{"formula": "tetragonal Y₅SiSe₄", "sg": "I4/m", "xc": "r²SCAN", "volume per atom [Å3/atom]": 24}
{"formula": "FeB", "sg": "Cmcm", "xc": "r²SCAN", "volume per atom [Å3/atom]": 8, "observed": "FeB (Pnma): volume 8.23 Å³/atom (300 K, diffraction)"}
{"formula": "triclinic PtTeCl₂", "sg": "P1̄", "xc": "r²SCAN+rVV10", "volume per atom [Å3/atom]": 24}
{"formula": "BiTiNbO6", "sg": "P1", "xc": "r²SCAN+rVV10", "volume per atom [Å3/atom]": 13}
{"formula": "V3Fe", "sg": "Pm-3n", "xc": "r²SCAN", "volume per atom [Å3/atom]": 12}
{"formula": "LaNi3In6", "sg": "Pmmn", "xc": "r²SCAN", "volume per atom [Å3/atom]": 20, "observed": "volume 20.12 Å³/atom (diffraction)"}
{"formula": "IrB", "sg": "P-6m2", "xc": "r²SCAN", "volume per atom [Å3/atom]": 11}
{"formula": "TmCr4Al8", "sg": "I4/mmm", "xc": "r²SCAN", "volume per atom [Å3/atom]": 16}
{"formula": "rhombohedral Sn₃GeTe₄", "sg": "R3m", "xc": "r²SCAN+rVV10", "volume per atom [Å3/atom]": 31}
{"formula": "gurimite (Ba₃V₂O₈)", "xc": "r²SCAN", "volume per atom [Å3/atom]": 16, "observed": "volume 15.88 Å³/atom (diffraction)"}
{"formula": "Ca3Al2Ge2", "sg": "Immm", "xc": "r²SCAN", "volume per atom [Å3/atom]": 25}
{"formula": "hexagonal SrZnOSe", "sg": "P6₃mc", "xc": "r²SCAN", "volume per atom [Å3/atom]": 21}